We ran r²SCAN on Ge3C in R-3m, No. 166 (+2.4% isotropic strain within the (0001) plane) and found that its lowest zone-centre optic mode frequency (negative when imaginary) is 57.68 cm-1.

We ran GGA-PBEsol on RbPN2 in Fd-3m, No. 227 and found that its bulk modulus K is 175 GPa.

When Hf4InPtN2 in P-6m2 is calculated with GGA-PBEsol, the formation energy per atom is -1.2 eV per atom.

When CdLaHg4 in P4/mmm, No. 123 is calculated with OFR2, the DOS near E_F (about ±0.2 eV) is 0.591 states/eV per atom.

We ran r²SCAN on rhombohedral Al4C3 (uniaxial strain ε = -1% along [1-100]) and found that its strain energy E_s is 1.080 meV/atom and its uniaxial stress (+ tensile, − compressive) is -3.110 GPa.

When ordered YCoSi0.25Ge0.75 in I4mm, No. 107 is calculated with GGA-PBEsol, the formation energy per atom is -0.7 eV per atom.

In the lab, unstrained Al2O3 (θ, C2/m) shows a band gap of 7.4 eV. When θ-Al2O3 in C2/m, No. 12 (uniaxial strain ε = -1% along [010]) is calculated with M05-2X, the calculated bandgap energy is 10.3 eV.

We ran BLYP on AuCa2 in Cmce, No. 64 (uniaxial strain ε = +1% along [100]) and found that its DOS near E_F (about ±0.2 eV) is 0.834 states/eV per atom.

We ran LDA on Cu4InSn in F-43m and found that its calculated bandgap energy is 0.0 eV.

We ran MACE-MPA-0 (machine-learned potential) on chalcopyrite MgSiAs2 and found that its formation energy per atom is -0.3 eV per atom.

We ran LDA on Ni4PdCo in P2/m, No. 10 and found that its DOS near E_F (about ±0.4 eV) is 1.517 states/eV per atom, its spin polarization P close to the Fermi level is -64.06 % and its largest single-site spin moment (m_max) is 1.757 μ_B.

When MnAgCuSbS4 in I-4, No. 82 is calculated with r²SCAN, the formation energy per atom is -0.4 eV per atom.

We ran HSE12 on NaRbTeBr4Cl2 in C2, No. 5 and found that its average volume per atom is 38 Å³ per atom.

We ran PET-OMat-S (machine-learned potential) on SnAg in P21/m, No. 11 and found that its average volume per atom is 22 Å³ per atom.

We ran LDA (VWN) on MnPd2Hf in I4/mmm, No. 139 and found that its DOS near E_F (about ±0.2 eV) is 0.794 states/eV per atom, its mean Fermi velocity ⟨v_F⟩ is 3.685 10⁵ m/s, its spin polarization P close to the Fermi level is -54.23 % and its largest single-site spin moment (m_max) is 3.439 μ_B.

When ZnAuNiY in R3m, No. 160 is calculated with HISS, the bulk modulus K is 93 GPa.

We ran MS0 on Pt3Fe3Sb2As in P-6, No. 174 (at the lattice parameters of Fe3Ni3Sb2As) and found that its DOS near E_F (about ±0.2 eV) is 0.383 states/eV per atom, its spin polarization P close to the Fermi level is 5.88 % and its largest single-site spin moment (m_max) is 2.513 μ_B.

We ran r²SCAN on Si6CSn2Ge3 in C2, No. 5 (+1.6% isotropic strain within the (001) plane) and found that its lowest zone-centre optic mode frequency (negative when imaginary) is 82.19 cm-1.

When ordered Hg0.8Cd0.2Se0.4Te0.6 in Imm2, No. 44 is calculated with PET-OMat-S (machine-learned potential) (remark: without LO-TO splitting), the highest-frequency Γ mode without LO–TO splitting is 155 cm-1.

We ran GGA-PBEsol on ordered Cs2Se0.5S2.5 in Cm, No. 8 (at the lattice parameters of Fr4SeS5) (remark: doubtful) and found that its ε_s is 8.

We ran PBEsol+D3 on lonsdaleite-type Sn and found that its DOS near E_F (about ±0.2 eV) is 0.046 states/eV per atom.

When Ta2SrBa3O9 in P-3m1, No. 164 (-2% isotropic strain within the (0001) plane) is calculated with GGA-PBEsol (remark: without LO-TO splitting), the highest-frequency Γ mode without LO–TO splitting is 837 cm-1.

When unstrained SiS2 (I-42d) is measured, the volume is 21.34 Å³/atom (diffraction). We ran HSE06+D3 on CdI2-type SiS2 (+3% isotropic strain within the (0001) plane) and found that its average volume per atom is 19 Å³ per atom.

We ran vdW-DF2 on SnSc4S7 in P-3m1 and found that its lowest zone-centre optic mode frequency (negative when imaginary) is 16.83 cm-1.